First-principles data

Cu2SiS3 (Cmc21), biaxial ε_∥ = +1.5%, (010) plane / GGA-PBEsol / calculated smallest direct gap: 1.321 eV; vs measured: unstrained Cu2SiS3 (Cc): band gap 2.56 eV (powder)
Al7Cu (P4/mmm) / PET-OMAD-S (machine-learned potential) / formation energy: -0.01 eV per atom
HfGeS2 (R-3m) / LDA / formation energy: -1.05 eV per atom
TiAgNaRb2Se4 (C222) / r2SCAN+D3(BJ) / volume: 30.5 Å³ per atom
InZnZrHf (I4/mmm) / GGA-PBEsol / lowest optical phonon at the zone centre (negative if imaginary): 75.24 cm⁻¹
GeSi2 (I41/amd) / TPSSh / calculated band gap: 1.02 eV
CdCu2GeS3Se (Cm) / HSE (remark: without LO-TO splitting) / highest zone-center phonon: 379 cm⁻¹
Al2Ga3P3Sb2 (R3m) / PET-OMAD-S (machine-learned potential) (remark: without LO-TO splitting) / highest zone-center phonon: 421 cm⁻¹
CAl4Cl6O (R3m) / HSE06+D3(BJ) / volume: 25.7 Å³ per atom
TaNbCuAl3 (R3m), +1% uniaxial strain along [1-100] / r²SCAN / mean transverse strain: -0.175 %
Al3CuAg2 (Pm) / EAM (force field) (remark: doubtful: it relaxed to a cell whose proportions differ from the given one's by over 8%) / shear modulus (Hill average): 36.63 GPa / Young's modulus (Hill average): 99.53 GPa / Poisson's ratio (Hill average): 0.359 / longitudinal speed of sound in a polycrystal: 5.161 km/s / transverse speed of sound in a polycrystal: 2.424 km/s / elastic Debye temperature: 322.4 K
NiGa2S4 (C2/m) / rVV10 / lattice constant a: 6.361 Å / lattice constant b: 3.671 Å / lattice constant c: 12.06 Å / density: 3.848 g/cm³ / mean distance to the nearest neighbour: 2.304 Å / β of the conventional cell: 90.04 °
HfMn3CuZn (R3m) / N12 / density of states within about 0.2 eV of the Fermi level: 0.938 states/eV per atom
w-BN (P63mc) / GGA-PBEsol / lowest optical phonon at the zone centre (negative if imaginary): 468.1 cm⁻¹ / mean lattice thermal conductivity at 300 K: 717.2 W/(m K) / lattice thermal conductivity across the c axis at 300 K: 735.9 W/(m K) / lattice thermal conductivity along the c axis at 300 K: 679.9 W/(m K) / mean lattice thermal conductivity at 300 K with a single isotope of each element: 1337 W/(m K); vs measured: BN (P63/mmc): thermal conductivity 390 W/(m K) (polycrystal, in the basal plane, 295 K, steady state); BN (hexagonal (α-BN), P63/mmc): thermal conductivity 2.9 W/(m K) (along c); BN (zincblende, F-43m): thermal conductivity 7.4 W/(cm K)
La3CAs (Pm-3m), cell parameters taken from La3CSb / MS1 / density of states within about 0.2 eV of the Fermi level: 0.718 states/eV per atom
smithsonite (ZnCO3), biaxial ε_∥ = -2%, (11-20) plane / GGA-PBEsol / lowest optical phonon at the zone centre (negative if imaginary): 140.1 cm⁻¹ / mean lattice thermal conductivity at 300 K: 5.820 W/(m K) / lattice thermal conductivity across the c axis at 300 K: 5.800 W/(m K) / lattice thermal conductivity along the c axis at 300 K: 5.860 W/(m K) / mean lattice thermal conductivity at 300 K with a single isotope of each element: 5.913 W/(m K); vs measured: ZnCO3 (R-3c): thermal conductivity 3.31 W/(m K) (polycrystal, 99% dense, 308 K, measured on a machined disk); unstrained ZnCO3 (R-3c): thermal conductivity 3.43 W/(m K) (polycrystal, 97% dense, 308 K, steady state)
Pt3CdO6 (Cmmm) / MN15 / calculated band gap: 3.14 eV
Sn2Pd (I4/mcm) / HSE / volume: 20.9 Å³ per atom; vs measured: Sn2Pd (I41/acd): volume 21.37 Å³/atom (diffraction)
Ga3In2As3Sb2 (R3m) / PET-OMat-S (machine-learned potential) / lowest optical phonon at the zone centre (negative if imaginary): 29.22 cm⁻¹
MgTi2C (R3m) / GGA-PBEsol / lowest optical phonon at the zone centre (negative if imaginary): 114.3 cm⁻¹
RbGeH2 (C2) / MACE-MPA-0 (machine-learned potential) / shear modulus (Hill average): 3.84 GPa / Young's modulus (Hill average): 10.34 GPa / Poisson's ratio (Hill average): 0.346 / longitudinal speed of sound in a polycrystal: 2.431 km/s / transverse speed of sound in a polycrystal: 1.179 km/s / elastic Debye temperature: 136.7 K
Co2SbAsS2 (P21) / r²SCAN / formation energy: -0.41 eV per atom
CoCuW2P4 (P-3m1) / SevenNet-0 (machine-learned potential) / elastic constant C11: 142.1 GPa / elastic constant C12: 135.3 GPa / elastic constant C13: 152.5 GPa / elastic constant C33: 245.8 GPa / elastic constant C44: 33.30 GPa
Zn2Cd2MgO5 (R3m), biaxial ε_∥ = -2%, (10-10) plane / HSE / lattice constant a: 3.389 Å / lattice constant c: 41.07 Å / density: 5.736 g/cm³ / mean distance to the nearest neighbour: 1.992 Å / shortest distance from Cd to its first shell of neighbours: 2.132 Å / longest distance from Cd to its first shell of neighbours: 2.176 Å
AgMgBa (P4/nmm) / HSE / bulk modulus: 21 GPa
Ti3GaB (Cmcm) / HSE12 / density of states within about 0.4 eV of the Fermi level: 0.413 states/eV per atom
ordered Cd0.2Zn0.8Se (R3m) / GGA-PBEsol (remark: without LO-TO splitting) / highest zone-center phonon: 238 cm⁻¹
YLaRbKTe2S2 (P2/m) / LDA (remark: doubtful) / electron effective mass: 0.41 electron masses
Al2CS (P-4m2) / r²SCAN / lattice constant a: 3.443 Å / lattice constant c: 5.131 Å / density: 2.676 g/cm³ / mean distance to the nearest neighbour: 2.068 Å / mean distance from S to its 4 nearest neighbours: 2.349 Å
IrB3 (P-6m2) / HSE / calculated band gap: 0.00 eV
Mg3CaSe4 (Cm), under uniaxial strain of -3.6% in the [010] direction / GGA-PBEsol / lowest optical phonon at the zone centre (negative if imaginary): 27.13 cm⁻¹ / mean electronic relative permittivity: 4.645 / long-wavelength refractive index (mean over directions): 2.155
Pd3Ba2 (Immm), cell parameters taken from Sr2Pd3 / BEEF-vdW / density of states within about 0.2 eV of the Fermi level: 0.260 states/eV per atom